Calculated properties

As measured, ZrZn2 (Fd-3m) at ambient pressure has a volume of 16.86 Å³/atom (diffraction). DFT-LDA predicts that C15 ZrZn$_2$ (external pressure of 7.5 GPa) has a volume of 14.7 Å³/atom. DFT (PBEsol) gives elpasolite Cs$_2$KScCl$_6$ (at the lattice parameters of Cs$_2$KHoCl$_6$) a mean distance to the nearest neighbour of 2.831 Å and a mean distance from the Sc site to its 6 nearest neighbours of 2.489 Å. MACE-MPA-0 (machine-learned potential) gives CaMgS$_2$ (R$\bar{3}$m) a bulk modulus of 66 GPa. MACE-MPA-0 (machine-learned potential) gives Ag$_5$BiS$_4$ (Cmc2$_1$) a lowest optical phonon at the zone centre (negative if imaginary) of 13.46 cm⁻¹. DFT (PBEsol) gives W$_2$AlN$_3$ (P$\bar{6}$m2) a density of states within about 0.2 eV of the Fermi level of 0.287 states/eV per atom. BLYP predicts that CoNi4Si10 (R-3m) has a density of states within about 0.4 eV of the Fermi level of 0.217 states/eV per atom. DFT-LDA gives SrPbCl$_4$ (R$\bar{3}$m) a hole mass (harmonic mean over directions) of 0.904 m_e, a shear modulus (Hill average) of 14.45 GPa, a Young's modulus (Hill average) of 39.41 GPa, an elastic constant C11 of 65.91 GPa and an elastic constant C12 of 36.45 GPa. PET-OMat-S (machine-learned potential) gives Cu3Au-type HfRh$_3$ (external pressure of 20 GPa) (remark: without LO-TO splitting) a top optical phonon of 245 cm-1. DFT (PBEsol) predicts that CaSe3 (Pmm2) has a density of 4.533 g/cm³, a mean distance to the nearest neighbour of 2.680 Å, a lattice constant a of 4.523 Å, a lattice constant b of 5.579 Å, a lattice constant c of 4.021 Å and a mean distance from the Se site to its first shell of neighbours of 2.769 Å. DFT (PBEsol) gives ordered Sc$_{0.5}$In$_{0.5}$N (P4/mmm) (-0.5% [110] uniaxial strain) a volume of 11.9 Å³/atom. As measured, SiO2 (P42/mnm) has an optical gap of 8.75 eV (single crystal, 290 K, optical absorption threshold). rSCAN predicts that fluorite-type SiO$_2$ has a computed smallest direct gap of 2.633 eV. DFT-LDA predicts that HfTi$_3$AlN$_3$ (P$\bar{3}$m1) (+0.5% [0001] uniaxial strain) has a volume of 11.4 Å³/atom. SevenNet-l3i5 (machine-learned potential) predicts that Nb6AlIn (Pm-3) has a volume of 18.4 Å³/atom. DFT-LDA predicts that IrCo$_3$ (P$\bar{6}$m2) has a density of states within about 0.4 eV of the Fermi level of 1.140 states/eV per atom and a largest spin moment on one atom of 1.561 μB. SevenNet-0+D3(BJ) (machine-learned potential) predicts that BeCdZnTe$_3$ (P3m1) has an elastic constant C44 of 9.58 GPa. PET-OMat-S (machine-learned potential) gives GaAl2P3 (P3m1) an elastic constant C44 of 42.74 GPa. DFT (PBE) predicts that TiCoCu$_2$ (Pmmm) (+1.5% [100] uniaxial strain) has a density of states within about 0.2 eV of the Fermi level of 0.657 states/eV per atom, a mean Fermi velocity of 3.021 10⁵ m/s, a spin polarisation near the Fermi level of -20.95 %, a largest spin moment on one atom of 0.581 μB, an energy relative to the unstrained cell of 1.353 meV/atom and a uniaxial stress, positive in tension of 2.037 GPa. SevenNet-l3i5 (machine-learned potential) predicts that ScTaO$_4$ (P$\bar{4}$m2) (remark: without LO-TO splitting) has a top optical phonon of 672 cm-1. As measured, Nb2O5 (C2/m) has a volume of 14.64 Å³/atom (diffraction). PBE+D3(BJ) predicts that R-Nb$_2$O$_5$ has a volume of 14.1 Å³/atom. PET-OMAD-S (machine-learned potential) predicts that HfSi$_3$C$_2$Ge$_2$ (P3m1) has a lowest optical phonon at the zone centre (negative if imaginary) of -109.4 cm⁻¹. rev-vdW-DF2 predicts that In$_6$P$_2$As$_3$Sb (P3m1) (biaxially strained by +3% in the (0001) plane, cell otherwise fixed) has a density of states within about 0.4 eV of the Fermi level of 0.496 states/eV per atom. DFT (PBE) predicts that AsBrFe2 (No. 187) has a density of states within about 0.2 eV of the Fermi level of 0.888 states/eV per atom, a mean Fermi velocity of 2.185 10⁵ m/s, a spin polarisation near the Fermi level of -48.56 % and a largest spin moment on one atom of 1.838 μB. DFT-LDA gives Ti$_5$V$_3$Si$_8$ (Cmmm) (+2% [001] uniaxial strain) a density of states within about 0.4 eV of the Fermi level of 0.743 states/eV per atom. DFT (PBE) predicts that Ta$_3$NbV$_2$N$_6$ (P321) has a volume of 10.8 Å³/atom. DFT (PBE) gives Li$_2$HfWO$_6$ (C2) (+0.8% [001] uniaxial strain) (remark: doubtful) a mean electron mass of 3.57 m_e. MACE-MPA-0 (machine-learned potential) predicts that Na$_2$TaNbO$_6$ (R3) has a shear modulus (Hill average) of 57.66 GPa, a Young's modulus (Hill average) of 147.4 GPa, an elastic constant C11 of 208.4 GPa, an elastic constant C12 of 68.79 GPa, an elastic constant C13 of 64.17 GPa and an elastic constant C33 of 186.8 GPa. DFT (PBE) gives ordered Sn$_{0.5}$Ge$_{0.5}$O$_2$ (Pmn2$_1$) (-2% (010) biaxial strain) a longest distance from O to its first shell of neighbours of 2.112 Å. Measurements on ScP (Fm-3m) find a density of 3.28 g/cm³ (X-ray) and a = 5.312 Å (X-ray diffraction). DFT (PBE) gives rock-salt ScP (Fm$\bar{3}$m) a density of 3.369 g/cm³, a mean distance to the nearest neighbour of 2.655 Å, a lattice constant a of 5.310 Å and a mean distance from the P site to its 6 nearest neighbours of 2.655 Å. r2SCAN meta-GGA gives Mg$_2$In$_2$O$_5$ (P6$_3$/mmc) (-2% (11$\bar{2}$0) biaxial strain) a computed smallest direct gap of 2.207 eV. revPBE gives MnNiAl (P6$_3$/mmc) (+2% [1$\bar{1}$00] uniaxial strain) a density of states within about 0.2 eV of the Fermi level of 0.645 states/eV per atom, a spin polarisation near the Fermi level of -41.51 % and a largest spin moment on one atom of 3.020 μB. PBE+U gives AgFe$_2$Al$_3$O$_8$ (R3m) a largest spin moment on one atom of 4.240 μB. PBE+D3(BJ)+SOC gives Al$_4$P$_2$AsSb (Pmm2) (ε = +1.5% along [100], all other strain components zero) a computed smallest direct gap of 0.746 eV.